First-principles data

[r²SCAN] Pt2 Rh2 Ti3 (C2/m, no. 12), Zn_Pt, 1 out of 8: lattice parameter a = 8.432 Å, lattice constant b = 3.920 Å, unit-cell parameter c = 6.563 Å, average distance from the dopant site to its 12 nearest neighbors = 2.778 Å, ΔV_atom/V_atom = -0.125 %
[r²SCAN] Ga1 Pt1 Rh2 Sc4 (R-3m, no. 166): lattice parameter a = 4.608 Å, unit-cell parameter c = 22.71 Å
[r²SCAN] KRhTe2 (P-3m1): lattice parameter a = 4.100 Å, unit-cell parameter c = 7.763 Å
[r²SCAN] Ga1 Ru2 Sc4 Zn1 (R-3m, no. 166), Al_Zn, 1 out of 4: lattice parameter a = 4.612 Å, unit-cell parameter c = 22.61 Å, average distance from the dopant site to its 8 nearest neighbors = 2.844 Å, ΔV_atom/V_atom = 0.343 %
[r²SCAN] Ru3NiAl6 (Amm2): lattice parameter a = 4.316 Å, lattice constant b = 4.317 Å, unit-cell parameter c = 14.30 Å, mass per unit volume = 6.529 g cm⁻³, ⟨dNN⟩ = 2.521 Å, shortest nearest-neighbor distance = 2.491 Å
[r²SCAN] N1 Ni1 Si1 Sr1 (P4/nmm, no. 129): lattice parameter a = 3.773 Å, unit-cell parameter c = 8.704 Å, mass per unit volume = 5.051 g cm⁻³, ⟨dNN⟩ = 2.075 Å, shortest nearest-neighbor distance = 1.689 Å
[HSE] 2H-barium nickel trioxide: lattice parameter a = 5.646 Å, unit-cell parameter c = 4.774 Å [observed: a = 5.629, c = 4.811 Å (2H-BaNiO3 type)]
[r²SCAN] Al4 As3 In1 Sb2 (C2, no. 5), Be_Al (next to 2 As and 2 Sb), 1 out of 12: lattice parameter a = 13.17 Å, lattice constant b = 5.901 Å, unit-cell parameter c = 9.367 Å, average distance from the dopant site to its 4 nearest neighbors = 2.390 Å, ΔV_atom/V_atom = -1.667 %
[r²SCAN] Hf1 N5 Ti5 (P-1, no. 2): lattice parameter a = 4.311 Å, lattice constant b = 5.259 Å, unit-cell parameter c = 6.043 Å
[r²SCAN] B11 TiAu (P4/nmm), Sn substituting for Ti, 1 in 16: lattice parameter a = 3.331 Å, unit-cell parameter c = 6.119 Å, average distance from the dopant site to its 14 nearest neighbors = 3.026 Å, ΔV_atom/V_atom = 0.868 %
[r²SCAN] Ag1 Al2 Ni1 (P4/mmm, no. 123), Co_Ni, 1 out of 8: lattice parameter a = 2.875 Å, unit-cell parameter c = 6.728 Å, average distance from the dopant site to its 8 nearest neighbors = 2.462 Å, ΔV_atom/V_atom = -0.113 %
[r²SCAN] Mo2 Si6 Ta1 (C2/m, no. 12): lattice parameter a = 12.09 Å, lattice constant b = 4.565 Å, unit-cell parameter c = 4.572 Å, mass per unit volume = 7.259 g cm⁻³, ⟨dNN⟩ = 2.621 Å, conventional unit cell angle β = 101.0 degrees
[GGA-PBEsol] L21 MnFe₂Al, Mo_Mn, 1 out of 8 (remark: not the ground state): lattice parameter a = 5.625 Å, average distance from the dopant site to its 8 nearest neighbors = 2.455 Å, ΔV_atom/V_atom = 1.315 %
[HSE] PbMgSnSe3 (C2): lattice parameter a = 4.119 Å, lattice constant b = 5.980 Å, unit-cell parameter c = 12.62 Å, mass per unit volume = 6.272 g cm⁻³, ⟨dNN⟩ = 2.832 Å, average distance between Mg and its 6 nearest neighbours = 2.837 Å
[r²SCAN] In2 Pt3 (P6₃/mmc, no. 194), Sb_In (site 3 of 3), 1 out of 16: lattice parameter a = 5.607 Å, unit-cell parameter c = 13.94 Å, average distance from the dopant site to its 9 nearest neighbors = 2.815 Å, ΔV_atom/V_atom = 0.570 %
[r²SCAN] SrPtCuZn (R3m), Ag substituting for Zn, 1 in 8: lattice parameter a = 4.367 Å, unit-cell parameter c = 15.67 Å, average distance from the dopant site to its 6 nearest neighbors = 2.620 Å, ΔV_atom/V_atom = 0.663 %
[HSE] Hf2 N2 O1 (P2₁/m, no. 11): lattice parameter a = 4.254 Å, lattice constant b = 3.433 Å, unit-cell parameter c = 8.670 Å, mass per unit volume = 10.70 g cm⁻³, ⟨dNN⟩ = 2.063 Å, conventional unit cell angle β = 100.5 degrees
[r²SCAN] Al6 Ca1 Pd4 (P-6m2, no. 187): lattice parameter a = 7.222 Å, unit-cell parameter c = 4.084 Å
[r²SCAN] YNiIn (P31m), Sc substituting for Y, 1 in 9: lattice parameter a = 7.423 Å, unit-cell parameter c = 3.725 Å, average distance from the dopant site to its 11 nearest neighbors = 3.026 Å, ΔV_atom/V_atom = -1.301 %
[HSE] ilmenite nickel titanium trioxide (remark: not the ground state): lattice parameter a = 5.023 Å, unit-cell parameter c = 13.79 Å [observed: a = 5.032, c = 13.792 Å (diffraction)]
[r2SCAN+D3(BJ)] Nb2 S1 Se3 (P-6m2, no. 187): lattice parameter a = 3.427 Å, unit-cell parameter c = 25.48 Å
[GGA-PBEsol] Ca6 O8 Ti1 (Fm-3m, no. 225): lattice parameter a = 9.381 Å
[GGA-PBEsol] Nb1 Pd2, (010)-cut slab, around 10 Å in thickness: lattice parameter a = 2.801 Å, lattice constant b = 8.349 Å, ⟨dNN⟩ = 2.726 Å, z_max − z_min of the atomic positions = 7.857 Å
[r2SCAN+rVV10] rock-salt PbSe (Fm-3m), Pt substituting for Pb, 3.7% Pt: lattice parameter a = 6.109 Å, average distance from the dopant site to its 6 nearest neighbors = 2.709 Å, ΔV_atom/V_atom = -1.538 %